When S (Fddd) is measured, the volume is 25.76 Å³/atom (298 K, diffraction). When sulfur (S) (P3121) is calculated with PBE+D3(BJ) (remark: doubtful), the volume is 23.9 Å³/atom. When LiAgF4 (P21/c) is calculated with DFT (PBEsol), the volume is 13.4 Å³/atom. Experimentally, AlAs (F-43m) has a volume of 22.67 Å³/atom (diffraction). When aluminum arsenide (AlAs) is calculated with revPBE+D3(BJ), the volume is 22.1 Å³/atom. Experimentally, Ta2O5 (Pmmm) has a volume of 12.73 Å³/atom (diffraction). We ran DFT (PBEsol) on tantalum pentoxide (Ta2O5) (Pmmn) and found that its volume is 13.7 Å³/atom. We ran PET-OMat-S (machine-learned potential) on PbLi2Sn (Fm-3m) and found that its volume is 21.7 Å³/atom. We ran r2SCAN meta-GGA on ordered In0.25Al0.75As (I-42m) and found that its volume is 24.1 Å³/atom. When Al2InGa9Se12 (P31m) is calculated with PBE+D3(BJ), the volume is 25.2 Å³/atom. When ordered Sn0.125Si0.375Ge0.5 (Fmm2) is calculated with GFN1-xTB (tight binding), the volume is 24.2 Å³/atom. We ran PET-OMAD-S (machine-learned potential) on RhCuAl4 (I422) and found that its volume is 14.9 Å³/atom. Experimentally, ZnS (F-43m) has a volume of 20.51 Å³/atom (diffraction). When zinc blende ZnS (F-43m) is calculated with Stillinger-Weber (force field), the volume is 19.7 Å³/atom. Measurements on Pb (Fm-3m) find a volume of 30.32 Å³/atom (diffraction). When fcc lead is calculated with PET-OMAD-S (machine-learned potential), the volume is 30.1 Å³/atom. We ran DFT (PBE) on Y4BiSb3 (Pm-3m) and found that its volume is 30.3 Å³/atom. When MoGeSi (Fdd2) is calculated with r2SCAN meta-GGA, the volume is 14.2 Å³/atom. We ran DFT (PBEsol) on Hg2Zn3S4Se (Imm2) and found that its volume is 22.2 Å³/atom. When LiCuClBr (P3m1) is calculated with PET-OMAD-S (machine-learned potential), the volume is 20.8 Å³/atom. We ran PBEsol+D3 on Li3Al2GaS6 (C2) and found that its volume is 17.7 Å³/atom. When TiRuO3 (R3c) is calculated with MACE-MPA-0 (machine-learned potential), the volume is 10.4 Å³/atom. When Bi3As5 (R3m) is calculated with r²SCAN+D3(BJ), the volume is 26.7 Å³/atom. We ran BLYP on germanium nitride (Ge3N4) (I-43d) and found that its volume is 12.3 Å³/atom. When Na3Y3Se2S4 (P-1) is calculated with DFT (PBEsol), the volume is 23.0 Å³/atom. We ran SevenNet-0 (machine-learned potential) on MnFe3 (P-6m2) and found that its volume is 10.8 Å³/atom. We ran DFT-LDA on ZrHfO4 (I41/a) and found that its volume is 10.6 Å³/atom. When Hg2ZnSeTe2 (I-4m2) is calculated with DFT (PBE), the volume is 32.3 Å³/atom. When InB5N6 (Cm) is calculated with MACE-MPA-0 (machine-learned potential), the volume is 8.2 Å³/atom. When In4AlP3Sb2 (Cm) is calculated with DFT-LDA, the volume is 27.2 Å³/atom. When K3NaTeSeO6 (P3) is calculated with DFT (PBEsol), the volume is 17.7 Å³/atom. When YTeCl (P63mc) is calculated with DFT (PBEsol), the volume is 30.3 Å³/atom. Experiment gives TiO2 (P42/mnm) a volume of 10.38 Å³/atom (diffraction). We ran LDA+U on titanium dioxide (TiO2) (P3121) and found that its volume is 16.1 Å³/atom. When ordered AlAs0.75P0.25 (Pm) is calculated with DFT-LDA, the volume is 22.5 Å³/atom. When Hf5Te4 (I4/m) is calculated with DFT (PBE), the volume is 24.3 Å³/atom. When ordered PdGe0.5Si0.5 (Pmn21) is calculated with DFT (PBEsol), the volume is 15.2 Å³/atom. When SrCu2Ge2 (I4/mmm) is calculated with DFT (PBEsol), the volume is 18.1 Å³/atom.